| Formula | Space group | System | Theory | Remark | Magnetization M [μ_B/atom] | measured |
|---|---|---|---|---|---|---|
| Hf₂VSe₆ | C2/m | 2D sheet, 2-layer | PBE+D3(BJ) | - | 0.13 | - |
| Fe₂CoNi (100) surface | Pmma | slab thickness = 7.0 Å | WC | - | 1.91 | - |
| cobalt (Co) | Fd3̄m | - | GGA-PBE | - | 1.76 | Co (hcp, P63/mmc): saturation moment per atom 1.7 μB |
| CoPd | R3̄m | - | LDA | - | 1.06 | CoPd (alloy, Fm-3m): saturation moment per atom 1.165 μB (magnetic induction) |
| FePt₃Ni₂ | P4/mmm | - | GGA-PBEsol | - | 0.86 | - |
| HfZrCrN₃ (110) surface | I4mm | slab thickness = 4.5 Å | GGA-PBE | - | 0.45 | - |
| YMn₆SnSi₃Ge₂ | P6̄m2 | - | GGA-PBE | - | 0.88 | - |
| MoCrO₄ (100) surface | Cmmm | slab thickness = 9.7 Å | GGA-PBE | not the ground state | 0.45 | - |
| iron diantimonide (FeSb₂) | - | (010) thin film, about 10 Å thick, with arsenic in place of the outermost antimony | revPBE | - | 0.54 | - |
| VRh₂Sn | I4/mmm | - | GGA-PBEsol | - | 0.29 | - |
| Fe₃CoB₂ | Fmm2 | - | GGA-PBE | - | 1.06 | - |
| oP10-iron tetraboride (010) surface | - | slab thickness = 13.2 Å | LDA | - | 0.02 | - |